Calculated properties

Task: estimate the DFT (r2SCAN) result for Fe₅PtCo (R3m).
Answer: formation energy -0.02 eV per atom

Q: What does DFT (LDA) give for Mn3Ge (P63/mmc)?
A: The N(E) within ~0.2 eV of EF is 1.454 states/eV per atom, the spin polarization near the Fermi level is 52.26 % and the maximum spin magnetic moment on a single atom is 1.210 Bohr magnetons.
In the lab, it shows an ordered moment of 2.2 μB (for Mn, give or take 0.1, at 10 K, by polarised neutron diffraction, on a single crystal).

Q: What does MACE-MPA-0 (machine-learned potential) give for CuLu₂O₄ (I4/mmm)?
A: The atomic volume is 11.9 Å^3/atom.

Task: estimate the DFT (LDA) result for Co₃SiGe₂ (P3̄m1).
Answer: total magnetic moment per atom 0.21 μ_B/atom

Task: estimate the optB88-vdW result for VMo₂Se₆ (C2/m).
Answer: total magnetic moment per atom 0.05 μ_B/atom

Q: What does MS-PBEl give for W₇Ta (P4/mmm)?
A: The atomic volume is 16.0 Å^3/atom.

Q: What does r²SCAN+D3(BJ)-ATM give for 4H-germanium carbide (uniaxially strained by -4.5% along [0001], zero transverse strain)?
A: The hole conductivity effective mass (directional harmonic mean) is 0.387 m_e, the energy relative to the unstrained structure is 39.08 meV/atom and the σ_uniaxial (tensile > 0) is -24.21 GPa.

Q: What does hybrid DFT (HSE06) give for SnMgBr₆ (P312)?
A: The mass density is 4.533 g/cm³, the average nearest-neighbor distance is 2.645 Å, the lattice constant a is 6.582 Å, the cell length c is 6.078 Å and the avg. NN distance at the Br site (2 neighbors) is 2.678 Å.

Q: What does BEEF-vdW give for PtHf₂Se₃Te₃ (Cm)?
A: The computed VBM–CBM gap is 0.31 eV.

Task: estimate the SevenNet-0 (machine-learned potential) result for RhSrAs (P2₁3).
Answer: lowest ω_opt(Γ) (< 0 if imaginary) 32.97 cm-1

Task: estimate the MACE-MPA-0 (machine-learned potential) result for MgPdLa₂Sb₂O₂ (P4̄m2).
Answer: Voigt–Reuss–Hill shear modulus 29.74 GPa, Hill-averaged Young's modulus 79.05 GPa, second-order elastic constant C11 112.0 GPa, second-order elastic constant C12 63.73 GPa, second-order elastic constant C13 60.17 GPa and second-order elastic constant C33 102.1 GPa

Q: What does hybrid DFT (HSE06) give for MnAgGa2Te4 (I-42m)?
A: The formation energy is -0.39 eV per atom.